First-principles data

[r2SCAN] MgCdCu2O4 (magnesium cadmium copper oxide) (space group Pm, No. 6): magnetization M = 0.25 μ_B/atom
[PBEsol] copper(II) metasilicate (space group Imm2, No. 44): magnetization M = 0.18 μ_B/atom
[PBE+U] KBi5V4O18 (potassium bismuth vanadium oxide) (space group Cm, No. 8): magnetization M = 0.00 μ_B/atom
[PBE] TaMnRuAl intermetallic (space group F-43m, No. 216): magnetization M = 0.23 μ_B/atom
[LDA] PbReSe4 (space group P3m1), at 1.5 GPa: magnetization M = 0.07 μ_B/atom
[PBE] Co4TiAl3 (space group Im-3m): magnetization M = 0.10 μ_B/atom
[r2SCAN] L12 Pd3Fe, +2.4% isotropic strain within the (001) plane: magnetization M = 1.10 μ_B/atom [observed: unstrained Pd3Fe (Cu3Au type, Pm-3m): saturation moment per atom = 1.09 μB (0 K, ordered state)]
[LAK] CoNiIn intermetallic (space group P3m1, No. 156): magnetization M = 0.62 μ_B/atom
[r2SCAN+rVV10] RuCoPtCu (space group P4mm) (remark: doubtful): magnetization M = 0.50 μ_B/atom
[PBEsol] FeCoPtNi intermetallic (space group Pmmm, No. 47), under uniaxial strain of +1.6% in the [001] direction, other dimensions fixed: magnetization M = 1.40 μ_B/atom [observed: unstrained Fe0.25Co0.25Ni0.25Pt0.25 (alloy, Fm-3m): saturation moment per atom = 1.464 μB (magnetization isotherm at 50 K)]
[PBEsol] Mn3Fe5 intermetallic (space group Cmm2, No. 35), +6.75% [100]/[001] shear strain: magnetization M = 1.63 μ_B/atom
[mBJ] bismuth iron oxide (space group P4mm, No. 99): magnetization M = 0.00 μ_B/atom [observed: BiFeO3 (perovskite): saturation moment per atom = 0.01 μB (in a saturating field, 5 K, weak ferromagnetism of canted antiferromagnet, epitaxial film, SQUID magnetometry)]
[PBE+U] K3MnNiO4 (space group Cmcm): magnetization M = 0.44 μ_B/atom
[SCAN] rutile MnF2 (space group P42/mnm), +3.6% biaxial strain in the (001) plane (remark: not the ground state): magnetization M = 1.67 μ_B/atom
[rev-vdW-DF2] Cr4OS3Br4 (space group Pmm2): magnetization M = 1.00 μ_B/atom
[PBE+U] Ba2MnSeO6 (space group R-3m, No. 166): magnetization M = 0.00 μ_B/atom